Calculations on Hg6S2Se3Te (P3m1) (keeping the Cd6S2Se3Te lattice) with PET-MAD-S 1.6 (machine-learned potential) yield a bulk modulus K of 54 GPa.

In experiments on NbAs (tetragonal, I41md), the bulk modulus is 179.6 GPa (powder, 300 K, high-pressure XRD). Calculations on NbAs (I41md) (on the lattice of NbP) with MACE-MPA-0+D3(BJ) (machine-learned potential) yield a bulk modulus K of 346 GPa.

With SevenNet-l3i5+D3(BJ) (machine-learned potential), we obtain for ordered In0.25Ga0.25Sc0.5N (P-42m) a bulk modulus K of 146 GPa.

With SevenNet-0+D3(BJ) (machine-learned potential), we obtain for ordered In0.5Ga0.5S (R3m) a bulk modulus K of 36 GPa.

Measurements on Ge (P43212) find a bulk modulus of 76 GPa (Ge-III, st12, pressure derivative fixed at 5, compression). Calculations on Ge (P43212) with PBE yield a bulk modulus K of 52 GPa.

Calculations on Ge7Si (Pmn21) with r²SCAN yield a bulk modulus K of 75 GPa.

Calculations on PdAs2 (Pa-3) with r²SCAN yield a bulk modulus K of 121 GPa.

With PBEsol, we obtain for Mg2CuCd (Fm-3m) a bulk modulus K of 64 GPa.

Measurements on CdO (Fm-3m) find a bulk modulus of 150 GPa (powder, high-pressure X-ray diffraction). Calculations on cadmium oxide (Fm-3m) with PBE+U yield a bulk modulus K of 132 GPa.

Calculations on NiCoF2Cl2 (Cmmm) with MACE-MPA-0 (machine-learned potential) yield a bulk modulus K of 57 GPa.

With PET-MAD-S 1.6 (machine-learned potential), we obtain for CTa2 (P-3m1) (keeping the CV2 lattice) a bulk modulus K of 663 GPa.

Measurements on WSi2 (I4/mmm) find a bulk modulus of 222 GPa. With PBEsol, we obtain for C11b tungsten disilicide a bulk modulus K of 233 GPa.

In the lab, InTe (I4/mcm) shows a bulk modulus of 28.7 GPa (high-pressure diffraction). Calculations on InTe (P63/mmc) (on the lattice of InSe) with PBE+D3(BJ) yield a bulk modulus K of 60 GPa.

Calculations on SrZnNF (P4/nmm) with PBEsol yield a bulk modulus K of 86 GPa.

Experiment gives AlN (4-coordinated, P63mc) a bulk modulus of 194 GPa. With PBEsol, we obtain for layered hexagonal aluminum nitride (P6_3/mmc) a bulk modulus K of 214 GPa.

Calculations on In2CN (R-3m) with MACE-MPA-0 (machine-learned potential) yield a bulk modulus K of 109 GPa.

With PET-MAD-S 1.6 (machine-learned potential), we obtain for Zn6SSe5 (P3m1) a bulk modulus K of 63 GPa.

With MACE-MPA-0 (machine-learned potential), we obtain for Sc2Hf3C4P (R3m) a bulk modulus K of 182 GPa.

Measurements on BeSe (F-43m) find a bulk modulus of 92.2 GPa. Calculations on wurtzite beryllium selenide (P6_3mc) with SevenNet-0 (machine-learned potential) yield a bulk modulus K of 68 GPa.

Calculations on CSi5 (Imm2) with LDA yield a bulk modulus K of 120 GPa.

Calculations on TaNbCN (P3m1) with PBE yield a bulk modulus K of 313 GPa.

Experimentally, ZnY (Pm-3m) has a bulk modulus of 64.2 GPa (single crystal, from single-crystal elastic constants). Calculations on B2 ZnY (Pm-3m) with MACE-MPA-0 (machine-learned potential) yield a bulk modulus K of 57 GPa.

Calculations on half-Heusler TiCoSb (F-43m) with PBEsol yield a bulk modulus K of 158 GPa.

With LDA, we obtain for LiAuS2 (Pnnm) a bulk modulus K of 53 GPa.